## rutile SnO2, (110) biaxial strain, ε = +2%
GGA-PBEsol results
remark: without LO-TO splitting
highest-frequency Γ mode without LO–TO splitting: 708 1/cm
lab value: unstrained SnO2 (P42/mnm): highest zone-centre phonon = 781 cm⁻¹ (Raman)

## Fe2Rh3In (space group P-3m1)
GGA-PBEsol results
net magnetization: 1.4 Bohr magnetons per atom

## ScAlIn2O6 (space group R3), -3% uniaxial strain parallel to [0001]
GGA-PBE results
average volume per atom: 11 Å3/atom

## NaAgCrF6 (space group P321)
PBE+U results
average volume per atom: 14 Å3/atom

## CuPbSTe (space group R3m)
rev-vdW-DF2 results
calculated bandgap energy: 0.0 eV

## Ce2CuS4 (space group I4/mmm)
SevenNet-0 (machine-learned potential) results
isotropic shear modulus μ (Hill approximation): 13.00 GPa
E_VRH: 37.10 GPa
stiffness matrix element C11: 146.6 GPa
stiffness matrix element C12: 44.57 GPa
stiffness matrix element C13: 60.22 GPa
stiffness matrix element C33: 141.7 GPa

## Pb2SnO3 (space group P21/m)
HSE06@PBE results
calculated bandgap energy: 1.0 eV

## HfSiO4 (space group P-4m2), on the lattice of HfTiO4
GGA-PBEsol results
calculated bandgap energy: 1.1 eV
lab value: unstrained HfSiO4 (amorphous): band gap = 6.0 eV

## AuIn2 (space group R3m)
GGA-PBE results
cell length a: 3.711 Å
unit cell dimension c: 19.00 Å
calculated density: 9.375 g/cm3
⟨dNN⟩: 2.881 Å
distance from indium to the closest atom in its first coordination shell: 2.881 Å
d_max from In to its first coordination shell: 2.882 Å
lab value: AuIn2 (Fm-3m): density = 10.3 g/cm³

## TiAl (space group P-6m2), +1.6% biaxial strain in the (11-20) plane
PET-OMat-S (machine-learned potential) results
average volume per atom: 17 Å3/atom

## ScGaO3 (space group R32)
revPBE results
average electron effective mass: 0.41 m0

## MnP-type NiGe
GGA-PBE results
E_form: -0.3 eV atom⁻¹

## WMoN2 (space group C2/m), +1% uniaxial strain parallel to [010]
GGA-PBE results
remark: doubtful: the average over energy may be far from the value at the Fermi level itself, and can even change the other way
average DOS within approximately ±0.4 eV of the Fermi level: 0.460 states/eV per atom

## BaPbTi2O6 (space group Pmm2)
GGA-PBE results
cell length a: 3.897 Å
length of lattice vector b: 7.784 Å
unit cell dimension c: 4.608 Å
calculated density: 6.370 g/cm3
⟨dNN⟩: 2.021 Å
distance from titanium to the closest atom in its first coordination shell: 1.757 Å

## Co11Pd3 (space group P3m1), under biaxial strain of +2.4% in the (0001) plane, other dimensions fixed
MACE-MPA-0 (machine-learned potential) results
strain energy: 18.54 meV per atom
avg. in-plane stress (+ = tension): 9.560 GPa

## Nb2CSn MAX phase
PET-MAD-S 1.6 (machine-learned potential) results
minimum optical phonon frequency ω_min at the Γ point (imaginary modes negative): 65.75 1/cm